Calculated properties

1. hexagonal Hf3Ni3Pt9In (P-6m2, hexagonal), neutral Hf vacancy, Hf-rich chemical potentials: r2SCAN formation energy 5.06 eV
2. Mn3Al2Si3O12 garnet: HSE06 cell volume per atom 9.8 A^3/atom [measured: volume 9.78 Å³/atom (156 K, diffraction)]
3. hexagonal CsNb3Sb5 (P6/mmm, hexagonal): r2SCAN+rVV10 B0 35 GPa
4. triclinic FeO (P-1, triclinic): r2SCAN+U+rVV10 cell volume per atom 10.2 A^3/atom [measured: FeO (R-3m): volume 10.04 Å³/atom (12 K, diffraction)]
5. orthorhombic Ca2Cu2Sn3 (Cmcm, orthorhombic): r2SCAN+rVV10 elastic shear modulus 39 GPa, E-modulus 97 GPa
6. Cs2Sb2TeSe3 (P-1), Sn on Sb's site: the study of a defect (r2SCAN+rVV10, against HSE06's band edges, with one trapped carrier's self-interaction removed) formation energy of the dopant with the Fermi level at midgap 0.50 eV
7. monoclinic Ca7Mn16BeAs16 (Pm, monoclinic): r2SCAN largest local moment 4.07 μB, net magnetization 0.00 T, E(lowest non-FM order) − E(FM) -316 meV per magnetic atom
8. monoclinic Si8BC6N (P2_1/m, monoclinic): r2SCAN total magnetic moment per atom 0.00 μ_B/atom
9. HfZr3C4 (Pm-3m): r2SCAN B0 234 GPa
10. Tl3Ta24S16 (P2): r2SCAN formation enthalpy -0.78 eV atom⁻¹
11. triclinic Sc4Hf3O12 (P1, triclinic), Cu at an interstitial site: r2SCAN, against HSE06's band edges EC − ED 1.17 eV, ionisation energy of the defect's deepest level with respect to the closer band edge 2.40 eV, acceptor energy level EA measured from the top of the valence band 4.84 eV
12. hexagonal LiZr2O3 (P6_3/mcm, hexagonal): r2SCAN density ρ 6.04 g/cm3, cohesive energy per atom 6.46 eV atom⁻¹
13. hexagonal Zr6Au3C4 (P6_3/mmc, hexagonal): r2SCAN B0 166 GPa
14. trigonal Ta2NbB6 (P-3m1, trigonal): r2SCAN B0 288 GPa
15. orthorhombic Ta3Be2Si (031) surface (Fddd, orthorhombic): r2SCAN WF 4.67 eV
16. tetragonal AgZn2InS4 (I-4, tetragonal): HSE06 total magnetic moment per atom 0.00 μ_B/atom
17. SiS (Cmcm): vdW-DF-cx total magnetic moment per atom 0.00 μ_B/atom
18. tetragonal Ti4O5 (I4/m, tetragonal): r2SCAN+U largest local moment 0.88 μB, net magnetization 0.00 T, E(lowest non-FM order) − E(FM) -231 meV per magnetic atom
19. MgSnP2 (I-42d): r2SCANh cell volume per atom 24.9 A^3/atom
20. tetragonal Zr2Si2AsSe (P4/nmm, tetragonal): r2SCAN cell volume per atom 18.4 A^3/atom
21. triclinic Cs3SeS4 (P-1, triclinic): r2SCAN+rVV10 elastic shear modulus 5 GPa, E-modulus 13 GPa
22. tetragonal Ca2Sc3RuSn2 (P4/mmm, tetragonal): r2SCAN formation enthalpy -0.70 eV atom⁻¹
23. cubic Ca3InTe4 (Pm-3m, cubic): PBEsol total magnetic moment per atom 0.00 μ_B/atom
24. orthorhombic Zr2Au3Al4 (Cmce, orthorhombic): r2SCAN calculated E_gap 0.00 eV